Calculated properties

rock-salt ScAs (Fm-3m), neutral Sc vacancy, 32-atom cell, Sc-rich | r2SCAN | formation energy 5.8 eV
SnSi5 (Imm2), (010) surface, 11.9 Å film, hydrogen-capped | HSE06 | ionization potential 4.6 eV
Cd2SiMoO7 (Cm, monoclinic), neutral V_O (site 5 of 5), 33-atom supercell, referenced to the pure elements | PBE (remark: doubtful: it includes the strain energy of another functional's geometry) | formation energy 3.9 eV
InGaP2 (P3m1, trigonal), (11-20) slab, 6.1 Å slab | HSE06 | calculated smallest direct gap 2.133 eV [observed: bulk Ga0.5In0.5P (alloy, F-43m): band gap 1.9 eV (298 K, direct, random alloy (disordered Ga/In))]
Al5PAs4 (R3m, rhombohedral) | PET-OMat-S (machine-learned potential) | shear modulus (Hill average) 41.05 GPa | Young's modulus (Hill average) 103.0 GPa | elastic constant C11 132.1 GPa | elastic constant C12 43.09 GPa | elastic constant C13 34.66 GPa | elastic constant C33 141.5 GPa
ZrN (Cmcm), neutral Zr vacancy, under +2.25% of biaxial strain in the (10-10) plane, 32-atom cell | LAK | density of states within about 0.4 eV of the Fermi level 0.292 states/eV per atom
In3Al2P5 (Cm, monoclinic), neutral V_Al (site 1 of 2), periodic cell with 30 atoms | PBE (remark: doubtful: the moment doesn't fit the electron count, so bands are partly filled on this k-mesh) | calculated widest gap near the Fermi level 0.801 eV | calculated gap between filled and empty levels 0.000 eV [observed: In3Al2P5 (alloy, P63mc): band gap 2.23 eV (nanostructure, 300 K, photoluminescence)]
Hf2TiC3 (P-3m1, trigonal) | r2SCAN | density of states within about 0.2 eV of the Fermi level 0.123 states/eV per atom
Zn2CdHgSe4 (P-42m) | PBEsol | electron effective mass 0.05 m_e
Si3C (P3m1, trigonal), neutral C_i, periodic cell with 36 atoms | PBEsol (remark: doubtful: a reported test of magnetic order or of stability may not show what is said of it) | largest shift of a host atom 1.094 Å
Cd3In (R-3m), (10-10) surface, 3.9 Å film | PBE | surface energy 0.4 J/m2
NiO (Fm-3m), (001) surface, 4.2 Å film | PBE (remark: not the ground state) | surface energy 0.5 J/m2
Bi3SbSe3Te3, 2D form | PBEsol (remark: doubtful) | ionization potential 5.7 eV
FeRu (Fd-3m, cubic), (0 0 1) slab, 7.3 Å slab | optB88-vdW (remark: not the ground state) | spin polarisation near the Fermi level -0.93 % | largest spin moment on one atom 2.672 μB
Ga2AlAs2Sb (Imm2, orthorhombic) | PBEsol | lowest optical phonon at the zone centre (negative if imaginary) 58.59 cm⁻¹
CdZnF4 (Cmmm, orthorhombic), (1 0 0) slab, 13.9 Å slab | r2SCAN | ionization potential 8.7 eV